Simulation summary

ScMgIrSn (space group F-43m) by r2SCAN => r2SCAN band gap without spin-orbit coupling 0.84 eV
monoclinic Tc2BaO8 (space group C2/m) by r2SCAN => r2SCAN band gap without spin-orbit coupling 3.55 eV
triclinic C10H15AuClOP (space group P-1) by r2SCAN => r2SCAN band gap without spin-orbit coupling 3.89 eV
Cs2CdSnTe4 (space group I-42m) by r2SCAN => r2SCAN band gap without spin-orbit coupling 1.18 eV
trigonal Ga2MgBr2Cl6 (space group P-3) by r2SCAN => r2SCAN band gap without spin-orbit coupling 3.87 eV
C3H6N2O4 (space group P21/c) by r2SCAN => r2SCAN band gap without spin-orbit coupling 4.15 eV
rhombohedral HfCaN2 (space group R-3m) by r2SCAN => r2SCAN band gap without spin-orbit coupling 0.87 eV
monoclinic ThCs2Te3 (space group C2/m) by r2SCAN => r2SCAN band gap without spin-orbit coupling 2.35 eV
monoclinic ZnAl2Se4O12 (space group Pc) by r2SCAN => r2SCAN band gap without spin-orbit coupling 4.38 eV
rhombohedral AcIn2TlBr6 (space group R3) by r2SCAN => r2SCAN band gap without spin-orbit coupling 3.05 eV
GeI2 (space group R-3m) by r2SCAN => r2SCAN band gap without spin-orbit coupling 2.22 eV [measured: GeI2 (P-3m1): band gap 2.59 eV (optical measurement)]
Ba2B5O9Cl (space group Pnn2) by r2SCAN => r2SCAN band gap without spin-orbit coupling 5.86 eV [measured: optical gap 6.56 eV (powder, 300 K, UV-vis-NIR diffuse reflectance)]
C26H20N2O2S4 (space group P-1) by r2SCAN => r2SCAN band gap without spin-orbit coupling 0.85 eV
rhombohedral Sr2GeI6 (space group R-3m) by r2SCAN => r2SCAN band gap without spin-orbit coupling 1.94 eV
monoclinic K3SnHF8 (space group C2/c) by r2SCAN => r2SCAN band gap without spin-orbit coupling 6.34 eV
Pb3Mg3(TeO6)(PO4)2 (space group P321) by r2SCAN => r2SCAN band gap without spin-orbit coupling 3.91 eV [measured: band gap 4.96 eV (trigonal)]
monoclinic C9H24Al2N2 (space group P2/c) by r2SCAN => r2SCAN band gap without spin-orbit coupling 5.42 eV
cubic WSc2H6 (space group Fm-3m) by r2SCAN => r2SCAN band gap without spin-orbit coupling 1.04 eV
CsSiB3O7 (space group Pna21) by r2SCAN => r2SCAN band gap without spin-orbit coupling 6.22 eV
cubic LaSr3P3 (space group P2_13) by r2SCAN => r2SCAN band gap without spin-orbit coupling 1.52 eV
Rb2TlAlSb2 (space group Ibam) by r2SCAN => r2SCAN band gap without spin-orbit coupling 0.26 eV
cubic sodium tetracyanoborate (space group Fd-3m) by r2SCAN => r2SCAN band gap without spin-orbit coupling 7.06 eV
Mg7(HAsO4)4(AsO4)2 (space group P-1) by r2SCAN => r2SCAN band gap without spin-orbit coupling 4.39 eV
C5H6N2S (space group C2/c) by r2SCAN => r2SCAN band gap without spin-orbit coupling 2.86 eV